Calculations on Fe$_{8}$Sr$_{8}$O$_{23}$ (I4/mmm) with r²SCAN+U yield a real permittivity ε′ at 633 nm of 4.3 and an optical dielectric constant (imaginary part, 633 nm) of 4.9. With r²SCAN+U shifted to the HSE06 gap, we obtain for Ca12Co7ScO24 (C2) a computed energy difference ΔE (absorption onset minus band gap) of 0.03 eV, a threshold energy for direct absorption of 10 per micrometer of 2.84 eV, an absorption coefficient at 589 nm from direct transitions of 0.00 per μm and a photovoltaic efficiency limit of a 0.5 μm film from direct optical transitions of 19.8 %. Calculations on TmNaGe$_{2}$O$_{6}$ (C2/c) with r2SCAN meta-GGA yield an electron effective mass along a direction 7° from the reciprocal axis c* of 0.38 m_e, an electron effective mass at 7° from the a axis of 0.44 m_e and an effective mass of electrons along the crystallographic b axis of 0.50 m_e. With r²SCAN+rVV10, we obtain for C$_{17}$H$_{16}$O$_{3}$ (P$\bar{1}$) a mean atomic volume of 9 A^3/atom. With r2SCAN meta-GGA, we obtain for Pd4Pt5In4 (I4/m) a minimum palladium–indium bond distance d$_{min}$ of 2.72 Å and a minimum platinum–indium bond distance d$_{min}$ of 2.76 Å. With r²SCAN+rVV10, we obtain for Rb$_{6}$I$_{2}$BrCl$_{3}$ (C2/m) a minimum rubidium–chlorine bond distance d$_{min}$ of 3.28 Å, a minimum rubidium–bromine bond distance d$_{min}$ of 3.47 Å and a minimum rubidium–iodine bond distance d$_{min}$ of 3.56 Å. In the lab, LaTaON2 (alloy, C2/m) shows a band gap of 1.9 eV (optical measurement). Calculations on LaTaON2 (P21/c) with r2SCAN meta-GGA yield a r²SCAN bandgap excluding SOC of 1.68 eV. Calculations on BeNa$_{2}$Br$_{4}$ (Pnma) with r²SCAN+rVV10 yield a mean Bader charge on sodium atoms of 0.88 e, a mean Bader charge on beryllium atoms of 1.69 e and a mean Bader charge on bromine atoms of -0.86 e.